Computed values

At the r²SCAN level, a neutral vacancy on the O sublattice (VO) (3-fold site) in CdO₆Ti₂Zn in R3 (40-atom supercell) shows a computed largest Eg near the Fermi energy of 1.635 eV and a computed energy gap between occupied and unoccupied states of 1.635 eV.

According to B3LYP+D4, Ag₂GaInO₄ in P6̄m2 has a computed largest Eg near the Fermi energy of 1.992 eV and a computed energy gap between occupied and unoccupied states of 1.992 eV.

According to HSE06@PBE, neutral antisite Nb on the Bi sublattice (NbBi) in BiLi₂NbO₆ in R3 (40-atom supercell) has a computed largest Eg near the Fermi energy of 3.251 eV and a computed energy gap between occupied and unoccupied states of 3.251 eV.

According to GGA-PBE, BaO₆SnSrTi in F4̄3m has a computed largest Eg near the Fermi energy of 3.235 eV and a computed energy gap between occupied and unoccupied states of 3.235 eV.

At the r²SCAN level, ordered RbCl₀.₅I₀.₅ in P4/mmm shows a computed largest Eg near the Fermi energy of 4.176 eV and a computed energy gap between occupied and unoccupied states of 4.176 eV.

Experimentally, Ge0.8Si0.2 (alloy, Fd-3m) has a band gap of 0.86 eV (single crystal). At the LDA level, ordered Ge₀.₈Si₀.₂ in I4̄m2 shows a computed largest Eg near the Fermi energy of 0.386 eV and a computed energy gap between occupied and unoccupied states of 0.386 eV.

When undoped HfSiO4 (amorphous) is measured, the band gap is 6.0 eV. At the SCAN level, Al substituting for Si in HfSiO4 in I-4m2 (under +1% of biaxial strain in the (001) plane (on the ordered crystal's own axes), 1 in 4) shows a computed largest Eg near the Fermi energy of 5.081 eV and a computed energy gap between occupied and unoccupied states of 0.000 eV.

According to AM05, Sb substituting for Ge in Sn2GeSiO8 in P2 (1 in 4) has a computed largest Eg near the Fermi energy of 1.688 eV and a computed energy gap between occupied and unoccupied states of 0.000 eV.

Experimentally, Al0.5Ga1.5O3 (alloy, monoclinic beta, C2/m) has a band gap of 5.15 eV (film, XPS energy loss onset). According to HSE06@PBE, In substituting for Ga (site 3 of 3) in Ga3AlO6 in Cm (1 in 9) has a computed largest Eg near the Fermi energy of 4.182 eV and a computed energy gap between occupied and unoccupied states of 4.182 eV.

At the r²SCAN level, Si substituting for N (SiN) (next to 1 Ga, 2 Mg and 1 Sn) in GaMgN₄ScSn in Pm (+3.6% biaxial strain in the (100) plane (indexed on the ordered cell), 1 in 16) shows a computed largest Eg near the Fermi energy of 0.591 eV and a computed energy gap between occupied and unoccupied states of 0.591 eV.

When Se (P3221) is measured, the band gap is 1.87 eV (trigonal). At the r²SCAN level, trigonal Se in P3₂21 shows a computed largest Eg near the Fermi energy of 1.113 eV and a computed energy gap between occupied and unoccupied states of 1.113 eV.

At the PBE0 level, HfTiS4 in P3m1 shows a computed largest Eg near the Fermi energy of 1.806 eV and a computed energy gap between occupied and unoccupied states of 1.806 eV.

According to GGA-PBEsol, a neutral vacancy on the Mg sublattice (VMg) (site 1 of 2) in Mg₂N₄SiSn in I4̄ (32-atom supercell) has a computed largest Eg near the Fermi energy of 1.479 eV and a computed energy gap between occupied and unoccupied states of 0.000 eV.

At the GGA-PBE level, In substituting for Hg in AgCuHgI4 in P222 (1 in 4) shows a computed largest Eg near the Fermi energy of 0.868 eV and a computed energy gap between occupied and unoccupied states of 0.000 eV.

According to r²SCAN, ordered Ge₁.₅Si₁.₅N₄ in C2 has a computed largest Eg near the Fermi energy of 3.548 eV and a computed energy gap between occupied and unoccupied states of 3.548 eV.

At the HSE level, AlAs₃Ga₂ in P3m1 shows a computed largest Eg near the Fermi energy of 1.388 eV and a computed energy gap between occupied and unoccupied states of 1.388 eV.

At the GGA-PBE level, neutral antisite S on the Sn sublattice (SSn) (next to 3 S and 3 Se) in a sheet of PtS₃Se₃Sn₂ (27-atom supercell) shows a computed largest Eg near the Fermi energy of 1.037 eV and a computed energy gap between occupied and unoccupied states of 1.037 eV.

Experimentally, undoped BN (P-6m2) has an optical gap of 6.04 eV (deep-UV cryogenic micro-photoluminescence of the exciton). According to vdW-DF, S substituting for N (SN) (site 1 of 2) in BN in P6̄m2 (substituted fraction x = 1/18) (remark: doubtful: the cell's symmetry or starting geometry may have kept it from a lower structure) has a computed largest Eg near the Fermi energy of 3.635 eV and a computed energy gap between occupied and unoccupied states of 0.000 eV.

In the lab, BaO6SrTi2 (alloy, Pm-3m) shows a band gap of 3.46 eV (film, optical absorption edge). At the PBE0 level, BaO₆SrTi₂ in I4mm shows a computed largest Eg near the Fermi energy of 4.059 eV and a computed energy gap between occupied and unoccupied states of 4.059 eV.

At the GGA-PBEsol level, Hf substituting for Zr (HfZr) (site 2 of 2) in GeO₈SiZr₂ in I4̄ (substituted fraction x = 1/4) shows a computed largest Eg near the Fermi energy of 3.953 eV and a computed energy gap between occupied and unoccupied states of 3.953 eV.

According to r²SCAN, a neutral Ga interstitial (Gaᵢ) in Al₂GaIn₂N₈Y₃ in Cm (32-atom supercell) has a computed largest Eg near the Fermi energy of 0.760 eV and a computed energy gap between occupied and unoccupied states of 0.000 eV.

At the LAK level, Sb substituting for Mg (SbMg) in CaF₄Mg in Cmmm (substituted fraction x = 1/4) shows a computed largest Eg near the Fermi energy of 2.414 eV and a computed energy gap between occupied and unoccupied states of 1.829 eV.

Experiment gives Cd0.25Zn0.75O (alloy, P63mc) a band gap of 2.46 eV (film, near-band-edge luminescence). At the GGA-PBEsol level, a neutral vacancy on the O sublattice (VO) (site 4 of 4) in ordered Cd₀.₂₅Zn₀.₇₅O in P3m1 (32-atom supercell) shows a computed largest Eg near the Fermi energy of 0.316 eV and a computed energy gap between occupied and unoccupied states of 0.316 eV.

At the mBJ level, Mn substituting for Zn in Zn2SSe in P-4m2 (25% Mn) (remark: doubtful) shows a computed largest Eg near the Fermi energy of 2.166 eV and a computed energy gap between occupied and unoccupied states of 2.166 eV.

According to r²SCAN, GaNaO₂ in R3̄m has a computed largest Eg near the Fermi energy of 3.961 eV and a computed energy gap between occupied and unoccupied states of 3.961 eV.

At the vdW-DF level, As substituting for Se (AsSe) (site 4 of 6) in Mo₂Se₆W in Cm (substituted fraction x = 1/18) shows a computed largest Eg near the Fermi energy of 0.720 eV and a computed energy gap between occupied and unoccupied states of 0.000 eV.

According to PBE0, a neutral vacancy on the Ce sublattice (VCe) (4-fold site) in CeOS in P3m1 (36-atom supercell) has a computed largest Eg near the Fermi energy of 1.758 eV and a computed energy gap between occupied and unoccupied states of 1.758 eV.

According to HSE, a neutral vacancy on the O sublattice (VO) (4-fold site) in AgLiO₆Ta₂ in R3 (40-atom supercell) has a computed largest Eg near the Fermi energy of 1.610 eV and a computed energy gap between occupied and unoccupied states of 1.529 eV.

At the HSE06@PBE level, N substituting for O (site 3 of 5) in Li2H2SeO5 in P21 (10% N) (remark: doubtful) shows a computed largest Eg near the Fermi energy of 2.878 eV.

At the HSE level, a 2D slab of HfS₄Se₂Sn₂ shows a computed largest Eg near the Fermi energy of 1.508 eV and a computed energy gap between occupied and unoccupied states of 1.508 eV.

According to GGA-PBEsol, Zn substituting for Al (ZnAl) in calcite-type AlBO₃ (substituted fraction x = 1/8) (remark: doubtful: the moment doesn't fit the electron count, so bands are partly filled on this k-mesh) has a computed largest Eg near the Fermi energy of 5.832 eV and a computed energy gap between occupied and unoccupied states of 0.000 eV.

In experiments on Ga0.75Al0.25N (alloy, P63mc), the band gap is 3.95 eV (film, 106 nm, 300 K, spectroscopic ellipsometry). According to GGA-PBEsol, Pb substituting for Al (PbAl) in ordered Ga₀.₇₅Al₀.₂₅N in P4̄3m (substituted fraction x = 1/4) (remark: doubtful: the moment doesn't fit the electron count, so bands are partly filled on this k-mesh) has a computed largest Eg near the Fermi energy of 1.319 eV and a computed energy gap between occupied and unoccupied states of 0.000 eV.